We ran r2SCAN+D3(BJ)-ATM+SOC on CuIrIn4 (space group P4/mmm, no. 123) and found that its DOS within ~0.4 eV of EF is 0.404 states/eV per atom.

When the Ag3Cu2Al3(11-20) surface (space group P3m1, no. 156) (7.1 Å slab) is calculated with r²SCAN, the mean NN distance is 2.569 Å, the slab thickness between the outermost nuclei is 5.873 Å and the smallest interatomic separation is 2.346 Å.

We ran LDA on a neutral iodine-on-lead antisite defect (I(Pb)) (site 2 of 3) in Pb3TeO4I2 (space group C2, no. 5) (supercell of 30 atoms) (remark: doubtful: the moment doesn't fit the electron count, so bands are partly filled on this k-mesh) and found that its total spin magnetic moment of the cell is 0.664 μ_B and its max. atomic spin moment ms is 0.147 μ_B.

When the TiPt3(100) surface (space group I4/mmm, no. 139) (9.7 Å slab) is calculated with r²SCAN, the mean NN distance is 2.679 Å, the slab thickness between the outermost nuclei is 7.816 Å and the smallest interatomic separation is 2.587 Å.

We ran r2SCAN+SOC on the Ag3Te(311) surface (space group Pm-3m, no. 221) (7.7 Å slab) (remark: doubtful: it includes the strain energy of another functional's geometry) and found that its surface energy per unit area is 0.20 J/m2.

When sulfur on the oxygen site (S(O)) (4-fold site) in Zr3SiO8 (space group I-42m, no. 121) (1 of 32 replaced) is calculated with HSE06, the energy of substitution is 4.44 eV.

When calcium on the ruthenium site (Ca(Ru)) in K2NiF4-type distrontium ruthenate (1 of 5 replaced) is calculated with PBEsol+DMFT, the largest long-lived d-shell local moment in the paramagnetic state is 1.513 μ_B and the largest instantaneous d-shell magnetic moment is 2.091 μ_B.

We ran PBEsol on the (11-20) surface of Pt2AuZn7 (space group P3m1) (4.3 Å film) (remark: doubtful) and found that its DOS within ~0.2 eV of EF is 0.346 states/eV per atom.

When Cd substituting for Au in LiAuP2 (space group C2/m) (1 in 12) is calculated with LDA (remark: doubtful: it includes the strain energy of another functional's geometry), the energy of substitution is 0.42 eV.

We ran HSE06 on lanthanum on the barium site (La(Ba)) (next to 12 Ba) in ordered Ba0.75Sr0.25 (space group P-6m2, no. 187) (1 of 27 replaced) and found that its DOS within ~0.4 eV of EF is 1.476 states/eV per atom.

We ran HSE06 on Au substituting for Ir (site 2 of 2) in TiCrIr6 (space group P-6m2) (1 in 18) and found that its DOS within ~0.4 eV of EF is 0.419 states/eV per atom.

When the (100) surface of Al3P2Sb (space group Imm2) (12.1 Å film) is calculated with r2SCAN+D4, the electron affinity (EA) is 4.30 eV.

When CdTe (P63mc) is measured, the band gap is 1.47 eV (film, UV-Vis absorption). When a neutral tellurium-on-cadmium antisite defect (Te(Cd)) in wurtzite cadmium telluride (supercell of 36 atoms) is calculated with HSE06@PBE, the theoretical largest energy gap near the Fermi level is 1.258 eV and the theoretical energy gap between occupied and unoccupied states is 1.258 eV.

When the neutral helium interstitial (He(i)) in NiCu3 (space group C2/m, no. 12) (supercell of 32 atoms, under copper-rich conditions) is calculated with BLYP (remark: doubtful: it includes the strain energy of another functional's geometry), the defect formation energy is 4.71 eV.

When the ZrSnS4(100) surface (space group P2_1, no. 4) (6.2 Å slab) is calculated with r2SCAN+D3(BJ)-ATM, the surface energy per unit area is 0.34 J/m2.

When the Cs2PbSn2Te4(010) surface (space group C2/m, no. 12) (6.6 Å slab) is calculated with r²SCAN, the electron affinity (EA) is 3.00 eV.